DFT results

According to PBEsol, B2 TaW has a mean atomic volume of 16.5 Å³/atom.
According to PET-OMat-S+D3(BJ) (machine-learned potential), BiSbSe3 (#160) has a mean atomic volume of 27.4 Å³/atom.
According to rigid-ion Morse (force field), MgSiO3 (#12) has a mean atomic volume of 9.5 Å³/atom. When MgSiO3 (Pbca) is measured, the volume is 10.39 Å³/atom (diffraction).
At the PBEsol level, Hf2ZrSnO8 (#6) shows a mean atomic volume of 11.2 Å³/atom.
According to rev-vdW-DF2, SnGeSe2 (#26) has a mean atomic volume of 25.4 Å³/atom.
According to PBEsol, HgZnS2 (R3m) has a mean atomic volume of 22.2 Å³/atom.
At the PBEsol level, SrPbHfZrO6 (#160) shows a mean atomic volume of 14.2 Å³/atom.
At the PET-OMat-S (machine-learned potential) level, TaNbN (#129) shows a mean atomic volume of 13.4 Å³/atom.
At the PBEsol level, Hf2SnSiO8 (#2) shows a mean atomic volume of 11.2 Å³/atom.
According to SevenNet-0 (machine-learned potential), Zr3CN2 (#71) has a mean atomic volume of 12.6 Å³/atom.
At the SevenNet-0 (machine-learned potential) level, AuCl (#141) shows a mean atomic volume of 28.4 Å³/atom.
At the PET-MAD-S 1.6 (machine-learned potential) level, InAlS3 (#161) shows a mean atomic volume of 19.5 Å³/atom.
At the LDA level, PbGe (#166) shows a mean atomic volume of 25.7 Å³/atom.
According to MACE-MPA-0 (machine-learned potential), TiSn2GeO8 (P-1) has a mean atomic volume of 11.4 Å³/atom.
According to PET-MAD-S 1.6 (machine-learned potential), In2AlGaAs3Sb (#25) has a mean atomic volume of 27.0 Å³/atom.
According to r²SCAN, LaPtGa (#189) has a mean atomic volume of 21.7 Å³/atom.
According to SevenNet-l3i5 (machine-learned potential), VPt3 (#221) has a mean atomic volume of 15.1 Å³/atom. As measured, it has a volume of 14.49 Å³/atom (diffraction).
At the r²SCAN level, ZrSiO4 (P2) shows a mean atomic volume of 15.6 Å³/atom. As measured, ZrSiO4 (I41/amd) has a volume of 10.86 Å³/atom (diffraction).
At the PET-OMat-S (machine-learned potential) level, KO4I (I41/a) shows a mean atomic volume of 18.6 Å³/atom. When it is measured, the volume is 17.49 Å³/atom (diffraction).
At the MEAM (force field) level, NiFe (#59) shows a mean atomic volume of 11.5 Å³/atom. In experiments on NiFe (P4/mmm), the volume is 11.49 Å³/atom (diffraction).
At the MACE-MPA-0 (machine-learned potential) level, HfTi5N6 (C2/m) shows a mean atomic volume of 10.0 Å³/atom.
According to LDA, In4GaSb3As2 (#8) has a mean atomic volume of 30.0 Å³/atom.
According to rigid-ion Morse (force field), Ba2ZrTiO6 (#123) has a mean atomic volume of 13.8 Å³/atom.
At the LDA level, InAs shows a mean atomic volume of 27.4 Å³/atom. Experiment gives it a volume of 27.79 Å³/atom (diffraction).